{"compound": "AlNi6Si", "space_group": "P4/mmm", "method": "HSE", "density of states within about 0.2 eV of the Fermi energy [states/eV per atom]": 0.157, "spin polarization around the Fermi energy [%]": 81.57, "maximum local spin moment [Bohr magnetons]": 0.645}
{"compound": "Al2Mg2Te4Se", "space_group": "P-3m1", "system": "-0.5% uniaxial strain along [1-100]", "method": "HSE06+D3", "theoretical bandgap energy [eV]": 1.51}
{"compound": "ScMgB4", "space_group": "Pmma", "system": "2 + 2 superlattice", "method": "r²SCAN", "atomic volume [Å3/atom]": 9.8}
{"compound": "Bi2EuNa3S6", "space_group": "C2/m", "method": "GGA-PBEsol", "enthalpy of formation [eV per atom]": -1.06}
{"compound": "SnH3Cl", "space_group": "Cmc21", "system": "at 4 GPa", "method": "rVV10", "atomic volume [Å3/atom]": 14.5}
{"compound": "GaScN2", "space_group": "Cm", "system": "+1% uniaxial strain along [010]", "method": "GGA-PBEsol", "strain energy [meV/atom]": 0.710, "longitudinal stress in uniaxial tension (+) or compression (−) [GPa]": 1.833}
{"compound": "MgZn2Te3", "space_group": "P3m1", "method": "r²SCAN", "mass per unit volume [g cm⁻³]": 4.921, "mean nearest-neighbour distance [angstrom]": 2.670, "unit-cell parameter a [angstrom]": 4.395, "c lattice constant [angstrom]": 10.85, "mean distance between the zinc site and the 4 closest atoms [angstrom]": 2.670}
{"compound": "H2Cd2O3", "space_group": "P-3m1", "method": "rVV10", "lowest ω_opt(Γ) (< 0 if imaginary) [1/cm]": 65.63}
{"compound": "Ga2S3", "space_group": "C2/m", "method": "DFT-LDA", "atomic volume [Å3/atom]": 21.5, "experiment": "Ga2S3 (Cc): volume 21.34 Å³/atom (294 K, diffraction)"}
{"compound": "Zn6Ni3Rh2Co", "space_group": "Immm", "method": "GGA-PBEsol", "polycrystalline P-wave velocity [km/s]": 5.417, "transverse elastic wave velocity in the polycrystal [km/s]": 2.750, "Debye temperature derived from elastic moduli [K]": 400.5}
{"compound": "CrCu2S4", "space_group": "P-42m", "method": "DFT-LDA", "remark": "doubtful: the gap is so narrow that the bands may be inverted", "mh* (harmonic average over directions) [mₑ]": 0.739}
{"compound": "MgAuCa2", "space_group": "P4/mmm", "system": "on the lattice of Ca2AuAg", "method": "r²SCAN", "mean nearest-neighbour distance [angstrom]": 3.151, "mean distance between the magnesium site and the 8 closest atoms [angstrom]": 3.151}
{"compound": "AgYS2", "space_group": "C2/m", "method": "MVS", "electron effective mass [mₑ]": 0.79}
{"compound": "AlTa3C2 MAX phase", "system": "+1.5% uniaxial strain along [0001]", "method": "WC", "density of states within about 0.4 eV of the Fermi energy [states/eV per atom]": 0.184}
{"compound": "Ir2Si", "space_group": "I4/mmm", "system": "on the lattice of Pt2Si", "method": "SCAN", "density of states within about 0.2 eV of the Fermi energy [states/eV per atom]": 0.783, "average Fermi velocity [10⁵ m/s]": 6.989}
{"compound": "NbWC2", "space_group": "R3m", "method": "TM", "enthalpy of formation [eV per atom]": -0.28}